{"compound": "TaN", "space_group": "P-62m", "method": "PET-MAD-S 1.6 (machine-learned potential)", "lowest optical phonon at the zone centre (negative if imaginary) [cm⁻¹]": 162.8}
{"compound": "B2 CoHf", "method": "MACE-MPA-0 (machine-learned potential)", "highest zone-centre vibration of the computed cell [cm⁻¹]": 144.0}
{"compound": "CuZr2Sb3", "space_group": "P-4m2", "method": "WC", "density of states within about 0.2 eV of the Fermi level [states/eV per atom]": 0.574}
{"compound": "Na2Ga2O2SSe", "space_group": "Pm", "system": "-1% biaxial strain in the (001) plane", "method": "DFT-HSE06", "theoretical smallest direct gap [eV]": 3.574}
{"compound": "monoclinic indium orthoniobate", "system": "pressure: 2 GPa", "experiment": "InNbO4 (P2/c) at ambient pressure: volume = 11.96 Å³/atom (diffraction)", "method": "DFT-r2SCAN", "volume [Å³ per atom]": 12.0}
{"compound": "dititanium monoxide", "space_group": "No. 58", "method": "DFT-r2SCAN", "electron-phonon coupling constant λ": 0.186, "electrons' mean free path at 300 K [nm]": 9.468}
{"compound": "A15 trimolybdenum silicide", "space_group": "No. 223", "method": "WC", "remark": "doubtful", "density of states within about 0.2 eV of the Fermi level [states/eV per atom]": 0.499}
{"compound": "TaCrC", "space_group": "No. 156", "system": "under biaxial strain of -0.75% in the (11-20) plane", "method": "DFT-PBEsol", "volume [Å³ per atom]": 11.5}
{"compound": "Sn7C", "space_group": "No. 6", "method": "DFT-PBEsol", "theoretical band gap [eV]": 0.00}
{"compound": "IrSF", "space_group": "No. 156", "system": "pressure: 4 GPa", "method": "evGW0@r2SCAN", "theoretical smallest direct gap [eV]": 3.132}
{"compound": "K3Sc3Se2STe3", "space_group": "Cm", "system": "+1.6% uniaxial strain along [100]", "method": "DFT-HSE06", "theoretical smallest direct gap [eV]": 2.296}
{"compound": "SrPdCuGe2", "space_group": "I-4m2", "system": "at 4 GPa", "method": "SG4", "density of states within about 0.2 eV of the Fermi level [states/eV per atom]": 0.469}
{"compound": "rhombohedral indium(II) selenide", "experiment": "electron mobility = 1390 cm²/(V s) (3.2e+14 carriers per cm³, in the basal plane, 295 K, Hall mobility, Hall effect); InSe (phase not stated): hole mobility = 5 cm²/(V s)", "method": "PBEsol on HSE06 bands with spin–orbit coupling", "electron mobility at 300 K (mean over directions) [cm²/(V s)]": 1035, "electron mobility at 300 K (in the basal plane) [cm²/(V s)]": 869.1, "electron mobility at 300 K (along c) [cm²/(V s)]": 1365, "electron mobility at 300 K (along the stress) [cm²/(V s)]": 869.1, "electron mobility at 300 K (across the stress, on average) [cm²/(V s)]": 1117, "hole mobility at 300 K (mean over directions) [cm²/(V s)]": 126.3}
{"compound": "CsRb2MgBr5", "space_group": "No. 71", "method": "r2SCAN+D3(BJ)-ATM", "formation energy [eV per atom]": -2.09}
{"compound": "AgCuZnSiTe3Se", "space_group": "P1", "method": "DFT-PBEsol", "hole mass (harmonic mean over directions) [m_e]": 0.162, "shear modulus (Hill average) [GPa]": 21.94, "Young's modulus (Hill average) [GPa]": 58.32, "highest zone-centre vibration of the computed cell [cm⁻¹]": 343.6, "energy of mixing from AgCuZnSiSe4 and AgCuZnSiTe4 in the I-4 structure [meV/atom]": 9.437, "Poisson's ratio (Hill average)": 0.329}
{"compound": "LaYTl2S4", "space_group": "P2/m", "system": "+2.4% biaxial strain in the (001) plane", "method": "DFT-r2SCAN", "lattice constant a [Å]": 7.365, "lattice constant b [Å]": 4.247, "lattice constant c [Å]": 7.712, "density [g/cm³]": 5.553, "mean distance to the nearest neighbour [Å]": 2.932, "shortest distance from S to its first shell of neighbours [Å]": 2.785}